Computed values

Calculations on IrCoS$_4$ (space group P2$_1$/c) with r²SCAN yield a volume of 15.0 Å³/atom.
Calculations on Nb3Ni4Ge4 (space group Immm) with r²SCAN yield a volume of 14.0 Å³/atom.
With r²SCAN, we obtain for Sc$_8$GeAs$_3$Te$_4$ (space group R-3m) a volume of 23.0 Å³/atom.
With r²SCAN, we obtain for Cr$_3$MnMg$_2$S$_8$ (space group R-3m) a volume of 19.0 Å³/atom.
Calculations on NaBrO₄·H₂O (space group C2/c, #15) with r²SCAN yield a volume of 13.0 Å³/atom.
With r²SCAN, we obtain for InPt$_5$ (space group C2/m) a volume of 15.9 Å³/atom.
Calculations on Ag$_3$IrY$_4$ (space group P4/mmm) with r²SCAN yield a volume of 22.8 Å³/atom.
Calculations on Zn$_2$Rh$_3$Mo (space group P4/mmm) with r²SCAN yield a volume of 13.7 Å³/atom.
Calculations on Sn$_2$ZnRh$_2$ (space group P4/mbm) with r²SCAN yield a volume of 17.4 Å³/atom.
Calculations on Ca3Ag (space group Pnma) with r²SCAN yield a volume of 34.4 Å³/atom.
Calculations on GdKSeS (space group R3m) with r²SCAN+rVV10 yield a volume of 27.6 Å³/atom.
With r²SCAN, we obtain for IrLuRa$_2$O$_6$ (space group Fm-3m) a volume of 14.7 Å³/atom.
In experiments on LiNbO3 (R3c), the volume is 10.62 Å³/atom (300 K, diffraction). Calculations on LiNbO$_3$ (lithium niobate) (space group C2/c) with r²SCAN yield a volume of 12.0 Å³/atom.
With r²SCAN, we obtain for Al$_3$CuPd (space group P3m1) a volume of 15.3 Å³/atom.
Calculations on AlCoNb (space group Amm2) with r²SCAN yield a volume of 14.1 Å³/atom.
With r²SCAN, we obtain for Zr3CoN (space group Cmcm) a volume of 16.2 Å³/atom.
Calculations on NpBiRb$_2$O$_6$ (space group Fm-3m) with r²SCAN yield a volume of 16.6 Å³/atom.
With r²SCAN, we obtain for ZnAu$_2$La$_2$ (space group P4/mbm) a volume of 25.9 Å³/atom.
With r²SCAN, we obtain for BaEuH2Br2 (space group P4mm) a volume of 23.2 Å³/atom.
Calculations on Au$_3$Sr$_2$ (space group Cmcm) with r²SCAN yield a volume of 27.4 Å³/atom.
With r²SCAN, we obtain for Sn$_2$Co$_4$CaGe$_4$ (space group I-42m) a volume of 16.3 Å³/atom.
With r²SCAN+rVV10, we obtain for Bi$_2$AcCs$_3$Te$_6$ (space group C2/m) a volume of 42.2 Å³/atom.
Calculations on Ga$_4$RuCa (space group Pmma) with r²SCAN yield a volume of 18.3 Å³/atom.
Calculations on CoPdIn2 (space group P4/mmm) with r²SCAN yield a volume of 16.4 Å³/atom.
With r²SCAN, we obtain for Zn$_3$Pt$_2$Sr$_3$ (space group Cmcm) a volume of 24.6 Å³/atom.
With r²SCAN, we obtain for ErTlF$_4$ (space group Cmcm) a volume of 19.6 Å³/atom.
With r²SCAN, we obtain for CuNi$_2$Mn (space group P4/mmm) a volume of 11.4 Å³/atom.
With r²SCAN, we obtain for Na2Cd2O3 (space group P21/c) a volume of 15.2 Å³/atom.
Calculations on Ba2Au4In3Bi (space group P-4m2) with r²SCAN yield a volume of 27.3 Å³/atom.
Calculations on InRb$_2$Br$_3$ (space group C2/c) with r²SCAN+rVV10 yield a volume of 38.0 Å³/atom.
Calculations on WNi15Al4 (space group P4/mmm) with r²SCAN yield a volume of 11.1 Å³/atom.
Calculations on Ca6AgZn (space group I4/mmm) with r²SCAN yield a volume of 33.6 Å³/atom.